Simulation summary

DFT-r2SCAN gives the (101) surface of YRh2B2C (I4/mmm) (ending in Rh over B) a work function of 4.43 eV. DFT-r2SCAN gives the (001) surface of Ca2Ni3 (Cmce) (ending in Ca over 2 Ni) a work function of 2.36 eV. DFT-r2SCAN predicts that the (110) surface of A15 V3Si (Pm-3n) (ending in V over V and V) has a work function of 3.76 eV. In experiments on V3Si (A15 (beta-tungsten structure), Pm-3n), the work function is 4.4 eV ((001) face, previous measurement quoted). DFT-r2SCAN predicts that the (112) facet of tetragonal Al6 Au1 Ga1 La2 (P4mm) (AuGa-terminated, with La2Al4 beneath) has a work function of 3.96 eV. DFT-r2SCAN predicts that the (10-11) facet of rhombohedral Hf1 Sn4 Ti6 (R-3m) (Sn-terminated, with 2 Ti beneath) has a work function of 4.06 eV. DFT-r2SCAN predicts that the (011) facet of orthorhombic Cu2 Ga5 Sr1 (Immm) (Ga-terminated, with Cu beneath) has a work function of 4.55 eV. DFT-r2SCAN predicts that the (10-11) facet of rhombohedral Ga1 Mg2 Ni3 (R-3m) (Mg-terminated, with Ni beneath) has a work function of 4.02 eV. DFT-r2SCAN predicts that the (110) facet of cubic Al1 Ni2 O4 (Fd-3m) (NiAlO2-terminated, with NiO2 beneath) has a work function of 5.29 eV. DFT-r2SCAN predicts that the (11-21) facet of hexagonal Au1 In1 Tm1 (P-62m) (terminated by 2 Au, with 2 Tm beneath) has a work function of 3.72 eV. DFT-r2SCAN predicts that the (011) facet of orthorhombic Mo1 W3 (Immm) (Mo-terminated, with W beneath) has a work function of 3.81 eV. DFT-r2SCAN gives the (110) facet of cubic Cu3 Mn1 (Pm-3m) (MnCu-terminated, with 2 Cu beneath) a work function of 3.79 eV. DFT-r2SCAN predicts that the (100) facet of cubic In7 Pt3 (Im-3m) (PtIn4-terminated, with 2 In beneath) has a work function of 4.36 eV. DFT-r2SCAN gives the (100) surface of CaAuGa (Pnma) (ending in Ga over Au) a work function of 4.28 eV. DFT-r2SCAN gives the (11-20) facet of hexagonal In3 Rh2 Ti3 (P-62m) (terminated by 2 In, with In beneath) a work function of 4.34 eV. DFT-r2SCAN predicts that the (100) facet of orthorhombic B4 Os1 Tm1 (Pbam) (terminated by B (out of TmOsB), with B, TmOs (out of TmOsB) and B beneath) has a work function of 4.38 eV. DFT-r2SCAN gives the (111) facet of cubic Ho1 Rh1 (Pm-3m) (Rh-terminated, with Ho beneath) a work function of 3.88 eV. DFT-r2SCAN gives the (112) facet of tetragonal Be1 Mg1 P4 Sn2 (I-4) (terminated by P (out of 3 P), with P beneath) a work function of 4.96 eV. DFT-r2SCAN predicts that the (001) surface of Ba2Ca3Mg2 (Cmmm) (ending in Ba2Ca2 over CaMg2) has a work function of 2.69 eV. DFT-r2SCAN predicts that the (0001) facet of trigonal Ga2 Rh3 Sc1 (P-3m1) (Ga-terminated, with Rh beneath) has a work function of 4.99 eV. DFT-r2SCAN gives the (100) surface of TaV4W (F-43m) (ending in half a plane of V over Ta) a work function of 3.46 eV. DFT-r2SCAN gives the (01-12) facet of rhombohedral Ag1 O2 Tl1 (R-3m) (O-terminated, with TlAg beneath) a work function of 5.57 eV. DFT-r2SCAN predicts that the (103) facet of tetragonal Mn2 Ru1 V3 (P4/mmm) (Mn2 Ru1 V3-terminated, with Mn2 Ru1 V3 beneath) has a work function of 4.55 eV. DFT-r2SCAN gives the (100) facet of tetragonal Hf2 Nb1 Si2 (P4/mbm) (terminated by a half-occupied layer of Nb, with Si beneath) a work function of 3.98 eV. DFT-r2SCAN gives the (001) surface of Sr3CaIr2O9 (P21/c) (ending in half a plane of Sr2Ca2 over O, O, O, O, O, O, Sr2Ir2, O, O and O) a work function of 2.66 eV. DFT-r2SCAN predicts that the (001) facet of monoclinic Rh1 Si3 Y3 (C2/m) (Y-terminated, with Si beneath) has a work function of 3.05 eV. DFT-r2SCAN predicts that the (001) facet of tetragonal Mn1 Mo1 V6 (P4/mmm) (VMn-terminated, with 2 V beneath) has a work function of 3.51 eV. DFT-r2SCAN gives the (101) surface of TiAu2 (I4/mmm) (ending in half a plane of Ti over Au) a work function of 3.38 eV. DFT-r2SCAN gives the (001) facet of orthorhombic Pr1 Ru1 Sn1 (Pnma) (Pr-terminated, with Sn beneath) a work function of 2.33 eV. DFT-r2SCAN predicts that the (101) facet of tetragonal Ga10 Ir1 La2 (I4/mmm) (Ga-terminated, with Ga, Ga, Ga and La beneath) has a work function of 4.16 eV. DFT-r2SCAN predicts that the (100) surface of NaAg2 (Fd-3m) (ending in Na over 2 Ag) has a work function of 2.82 eV. r2SCAN+rVV10 gives the (100) facet of orthorhombic lanthanum chromium triantimonide (LaCrSb3) (Pbcm) (terminated by 1.5 Sb (out of 2 Sb), with La beneath) a work function of 5.05 eV. DFT-r2SCAN gives the (110) surface of Sc2Rh5AlB2 (P4/mbm) (ending in B over 2 Rh (out of ScRh2) and 2 Al) a work function of 4.88 eV.